Calculated properties

[MACE-MPA-0 (machine-learned potential)] NPbScTi (space group P3̄m1, #164), P3̄m1 configuration, 17% heteroatomic pairs: E_f = -1.08 eV per atom
[DFT (PBEsol)] Heusler Co₂GeMn: E_f = -0.28 eV per atom [measured: formation enthalpy = -126.4 kJ/mol (powder, 298 K, high-temperature direct synthesis calorimetry)]
[MACE-MPA-0 (machine-learned potential)] AlNiRu₆ (space group P4/mmm, #123), at the lattice parameters of NiCu₆Al: bulk modulus B0 = 553 GPa
[HSE06 hybrid DFT] InAlGe2O7 (space group C2/m): computed minimum direct band gap = 4.529 eV, median optical transition energy = 11.90 eV
[r2SCAN meta-GGA] AlAs₂In₄Sb₃ (space group Imm2, #44): unit cell dimension a = 4.452 Å, lattice parameter b = 4.471 Å, length of lattice vector c = 31.31 Å, ρ = 5.335 g/cm3, average nearest-neighbor distance = 2.702 Å
[TM] Mn3AlB4 (space group Pmmm), +2% biaxial strain in the (001) plane: DOS near EF (about ±0.2 eV) = 0.406 states/eV per atom, degree of spin polarisation around EF = 25.46 %, largest local magnetic moment (spin contribution) = 1.781 μB
[r2SCAN meta-GGA] Mg₄O₈SiSn (space group P3m1, #156): average volume per atom = 11.2 A^3/atom
[DFT (PBEsol)] ordered NiGe₀.₅Si₀.₅ (space group Pmc2₁, #26), +1.6% strain along [100], no Poisson relaxation: E_strained − E_unstrained = 2.177 meV/atom, σ_uniaxial (tensile > 0) = 3.438 GPa
[MS-PBEl] BaTi2GaO6 (space group Cm): net magnetic moment μ = 0.10 Bohr magnetons per atom
[r²SCAN+D3(BJ)] C₁₆H₁₀HgN₄O₂ (space group P1̄, #2), at a pressure of 1 GPa: distance from Hg to its farthest first-shell neighbor = 2.048 Å, volume strain εV = -5.437 %
[DFT-LDA] Mg₃MnO₄ (space group Pmmm, #47), -0.8% (010) biaxial strain: average volume per atom = 9.2 A^3/atom
[HSE06 hybrid DFT] Au₆BiNi (space group P4/mmm, #123): E_f = 0.11 eV per atom